| Formula | Symmetry | Case | experimental value | Theory | Average volume per atom [Å³/atom] |
|---|---|---|---|---|---|
| Cu2AsCl | P4mm | - | - | rev-vdW-DF2 | 18.8 |
| AsSb3Se3Te3 | R3m | - | - | PBE+D3(BJ) | 27.5 |
| CoPdNi2 | Pmm2 | biaxially strained by -1.2% in the (010) plane | - | DFT (PBEsol) | 11.4 |
| CdGeO3 (cadmium metagermanate) | R-3c | biaxially strained by -2% in the (0001) plane | unstrained CdGeO3 (C2/c): volume = 13.41 Å³/atom (diffraction) | DFT (r2SCAN) | 10.2 |
| YSc5In2N8 | R3m | - | - | SevenNet-l3i5+D3(BJ) (machine-learned potential) | 12.0 |
| Ca2TiCrO6 | P4/mmm | - | - | DFT (PBEsol) | 10.9 |
| InGaAlN3 | P3m1 | +0.75% biaxial strain in the (0001) plane | - | DFT (PBEsol) | 12.5 |
| In4S | P-421c | - | - | DFT (PBEsol) | 24.4 |